formula & symmetry & system & theory & remark & volume per atom [Å³/atom] & lab value \\
\hline
calcium magnesium fluoride CaMgF4 & P4/mmm & - & DFT-LDA & - & 11.0 & - \\
ordered In0.5Ga0.5As0.5Sb0.5 & Pmm2 & - & GGA-PBEsol & - & 28.4 & - \\
barium manganese antimonide BaMnSb2 & I4/mmm & - & MACE-MPA-0 (machine-learned potential) & - & 30.8 & volume 31.22 Å³/atom (diffraction) \\
ordered Ge0.75Si0.25O2 & C2/m & +1% uniaxial strain along [001] & rigid-ion Morse (force field) & - & 9.2 & - \\
lithium zirconium tungsten oxide Li2ZrWO6 & R3 & - & PET-OMat-S+D3(BJ) (machine-learned potential) & - & 10.8 & - \\
copper iron iodide CuFeI4 & Cm & -1.5% biaxial strain in the (001) plane & DFT-LDA & - & 27.0 & - \\
WMo7N8 & Cm & -1.5% biaxial strain in the (010) plane & SevenNet-0 (machine-learned potential) & - & 10.2 & - \\
ordered Mg0.5Zn0.5O & Pmn21 & -0.8% uniaxial strain along [001] & r²SCAN+rVV10 & - & 11.7 & - \\
gallium aluminum nitride Ga2AlN3 & Cm & - & GGA-PBE & - & 11.5 & - \\
ordered Ta0.75Nb0.25C & Pmm2 & - & PET-OMat-S (machine-learned potential) & - & 11.6 & - \\
kyanite (Al2SiO5) & P-1 & - & rigid-ion Morse (force field) & - & 9.1 & volume 9.13 Å³/atom (diffraction) \\
GaAlNSb & Pmm2 & - & MS2 & - & 18.2 & - \\
ordered Hf0.5Zr0.5C & R-3m & -1.2% biaxial strain in the (0001) plane & GGA-PBEsol & - & 12.3 & - \\
In3Al2P4Sb & Cm & - & PET-OMAD-S (machine-learned potential) & - & 24.9 & - \\
Sr2NiTeO6 & I4/m & +1% uniaxial strain along [001] & GGA-PBE & not the ground state & 12.8 & unstrained Sr2NiTeO6 (C2/m): volume 12.33 Å³/atom (diffraction) \\
In3GaAl2P6 & P3m1 & - & GFN1-xTB (tight binding) & - & 24.0 & - \\
Tl2AuCoF6 & P-1 & - & PBE+U & - & 17.3 & - \\
ilmenite NiTiO3 & R-3 & - & PBE+U & - & 10.4 & volume 10.11 Å³/atom (diffraction) \\
KCaCO3F & P-6m2 & -2.4% biaxial strain in the (0001) plane & GGA-PBEsol & - & 13.7 & unstrained KCaCO3F (P-6m2): volume 14.34 Å³/atom (295 K, diffraction) \\
Al4NSb3 & Cmmm & - & r²SCAN & - & 20.4 & - \\
A-type Lu2O3 & P-3m1 & - & SevenNet-l3i5+D3(BJ) (machine-learned potential) & - & 12.4 & Lu2O3 (I213): volume 13.94 Å³/atom (diffraction) \\
VSiC2 & P3m1 & - & GGA-PBEsol & - & 10.9 & - \\
PbMgSSe & R3m & at 4 GPa & GGA-PBE & - & 25.8 & - \\
brannerite-type ZnV2O6 & - & -3.6% uniaxial strain along [010] & GGA-PBEsol & - & 11.1 & unstrained ZnV2O6 (C2): volume 11.07 Å³/atom (diffraction) \\
tin hafnium germanide SnHfGe2 & R3m & - & r²SCAN & - & 28.6 & - \\
PtPdSe2S2 & P21/c & - & PET-MAD-S 1.6 (machine-learned potential) & - & 22.5 & - \\
cesium mercury bromide CsHgBr3 & Pm-3m & - & GGA-PBEsol & - & 34.1 & volume 38.42 Å³/atom (diffraction) \\
intermetallic CrAl5 & P6322 & -0.75% biaxial strain in the (0001) plane & MACE-MPA-0 (machine-learned potential) & - & 14.5 & - \\
zinc sulfide ZnS & P63mc & +1.6% biaxial strain in the (11-20) plane & GGA-PBEsol & - & 19.6 & unstrained ZnS (16-layer polytype, P63mc): volume 19.78 Å³/atom (diffraction) \\
ordered GeS0.25Se0.75 & P4/mmm & - & GGA-PBE & - & 22.1 & - \\
ordered TiVSi1.5Ge0.5 & Pm & +2% uniaxial strain along [010] & r²SCAN & - & 14.3 & - \\
SnSi2O6 & C2 & +0.75% biaxial strain in the (001) plane & rigid-ion Morse (force field) & - & 15.0 & - \\